SbNTe (space group P21/c)
functional: rVV10
V/N: 34.4 Å³/atom

chalcopyrite cadmium germanium arsenide, +1.5% uniaxial strain parallel to [110]
functional: MACE-MPA-0+D3(BJ) (machine-learned potential)
minimum optical phonon frequency ω_min at the Γ point (imaginary modes negative): 32.09 cm-1

Hg2CdZnO4 (space group I-42m)
functional: PET-OMat-S (machine-learned potential)
V/N: 16.5 Å³/atom

KInCl3 (space group R3, rhombohedral), (0001) in-plane biaxial strain of +0.5%
functional: r2SCAN meta-GGA
minimum optical phonon frequency ω_min at the Γ point (imaginary modes negative): 50.51 cm-1
⟨ε_∞⟩: 3.111
zero-frequency electronic refractive index (directional average): 1.764

HfZrSSe2Te (space group P1, triclinic)
functional: vdW-DF3-opt2
ΔH_f: -1.32 eV per atom

Ca4AsSeSCl (space group I-4m2, tetragonal)
functional: r²SCAN+D3(BJ)-ATM
calculated direct gap E_g,dir: 1.742 eV

KLaTi2O6 (space group Imm2)
functional: r²SCAN+D3(BJ)
remark: doubtful
directionally averaged hole effective mass (harmonic mean): 2.348 m₀

SrPdO3 (space group C2/m), -1% biaxial strain in the (010) plane
functional: r2SCAN meta-GGA
total (electronic + ionic) dielectric constant: 15.5

Sn2As2Te5 (space group P-3m1, trigonal), (0001) in-plane biaxial strain of -2%
functional: revPBE0
remark: doubtful
calculated direct gap E_g,dir: 0.861 eV

In2Ga2As3Sb (space group P3m1, trigonal), +0.8% uniaxial strain parallel to [1-100]
functional: PET-OMAD-S (machine-learned potential)
remark: without LO-TO splitting
highest optical phonon frequency at Γ: 240 cm-1

Sr2CoZnO2Se2 (space group P3m1, trigonal), ε = -1.5% along [11-20], all other strain components zero
functional: HSE06 hybrid DFT
remark: not the ground state
⟨d_NN⟩: 2.162 Å
min. Se–1NN distance: 2.476 Å
largest Se–ligand distance in the first coordination shell: 2.508 Å

InTaO4 (indium tantalate) (space group C2/m, monoclinic), -0.75% uniaxial strain parallel to [010]
functional: DFT (PBEsol)
ΔE vs. the undeformed cell: 0.557 meV atom⁻¹
uniaxial stress (tension positive): -1.650 GPa

BaSrGaGe (space group Amm2, orthorhombic)
functional: r2SCAN meta-GGA
density: 4.693 g cm⁻³
⟨d_NN⟩: 3.017 Å
unit cell dimension a: 4.342 Å
lattice parameter b: 4.823 Å
cell parameter along the c axis: 12.41 Å
average distance from the Ga site to its 2 nearest neighbors: 2.651 Å

Ti4WNi3 (space group P4/mmm, tetragonal)
functional: DFT (PBEsol)
B_0: 178 GPa

K2MgCdBi2 (space group P-4m2, tetragonal)
functional: vdW-DF-C09
ΔH_f: -0.46 eV per atom

LuAsO4 (lutetium arsenate) (space group P2/c, monoclinic), in the LuVO4 lattice
functional: DFT (PBEsol)
minimum optical phonon frequency ω_min at the Γ point (imaginary modes negative): 95.14 cm-1
⟨ε_∞⟩: 4.503
zero-frequency electronic refractive index (directional average): 2.122

In4P2AsSb (space group P3m1, trigonal)
functional: PET-OMat-S (machine-learned potential)
C44: 19.70 GPa
ν_VRH: 0.295
hardness (Vickers, empirical estimate): 3.373 GPa
polycrystalline P-wave velocity: 3.911 km s⁻¹
transverse wave speed c_T in a polycrystalline solid: 2.108 km s⁻¹
θ_D from elastic constants: 226.4 K

TaRh2 (space group Cmmm, orthorhombic), (001) in-plane biaxial strain of -0.8%
functional: HSE06 hybrid DFT
N(E) within ~0.2 eV of E_F: 0.322 states/eV per atom
ΔE vs. the undeformed cell: 2.629 meV atom⁻¹
mean in-plane normal stress in the tension-positive convention: -3.557 GPa

In5N4P (space group R3m, rhombohedral)
functional: HSE06 hybrid DFT
ΔH_f: 0.12 eV per atom

Cu3SbS4 (space group P-43m)
functional: HSE06 hybrid DFT
remark: doubtful
calculated energy band gap: 0.37 eV
experiment: Cu3SbS4 (famatinite, I-42m): band gap = 0.74 eV (298 K)

AgIn2NiBiSb (space group C2, monoclinic)
functional: MACE-MPA-0 (machine-learned potential)
frequency of the highest optical mode at Γ in the computed cell: 140.4 cm-1
enthalpy of mixing ΔH_mix from the F222 end members AgIn2NiBi2 and AgIn2NiSb2: 0.136 meV atom⁻¹

ScBiSbInO6 (space group R3), at 6 GPa
functional: TASK
calculated energy band gap: 3.83 eV

K2Zn2STe2 (space group C2/m, monoclinic)
functional: DFT (PBEsol)
B_0: 23 GPa

PdNi5 (space group Cmmm, orthorhombic)
functional: vdW-DF-C09
total magnetic moment per atom: 0.59 μ_B/atom

Mg2YPt2 (space group I4/mmm, tetragonal)
functional: DFT-LDA
remark: without LO-TO splitting
highest optical phonon frequency at Γ: 377 cm-1

monoclinic arsenic telluride, (001) in-plane biaxial strain of +1%
functional: PET-MAD-S 1.6+D3(BJ) (machine-learned potential)
remark: without LO-TO splitting
highest optical phonon frequency at Γ: 198 cm-1
experiment: unstrained As2Te3 (alpha, monoclinic, C2/m): highest zone-centre phonon = 200 cm⁻¹ (powder, 300 K, Raman spectroscopy)

L12 MnNi3 (space group Pm-3m), +1.6% biaxial strain in the (001) plane, other dimensions held
functional: rSCAN
calculated energy band gap: 0.00 eV
experiment: unstrained MnNi3 (ordered fcc, Pm-3m): band gap = 0 eV (metallic, no gap)

MgPtPdSi (space group F-43m, cubic)
functional: DFT (PBEsol)
V/N: 14.3 Å³/atom

AlSiO3 (space group P-31m, trigonal)
functional: HSE06 hybrid DFT
calculated direct gap E_g,dir: 7.188 eV
directionally averaged hole effective mass (harmonic mean): 0.790 m₀

MgPt2In (space group P4/mmm, tetragonal)
functional: PET-MAD-S 1.6 (machine-learned potential)
minimum optical phonon frequency ω_min at the Γ point (imaginary modes negative): 86.96 cm-1

Y2Zr2Zn3Cd (space group I4mm, tetragonal)
functional: PET-MAD-S 1.6 (machine-learned potential)
transverse wave speed c_T in a polycrystalline solid: 1.858 km s⁻¹
θ_D from elastic constants: 224.7 K

AlSiTe (space group R-3m, rhombohedral)
functional: TASK
CBM effective mass: 0.41 m₀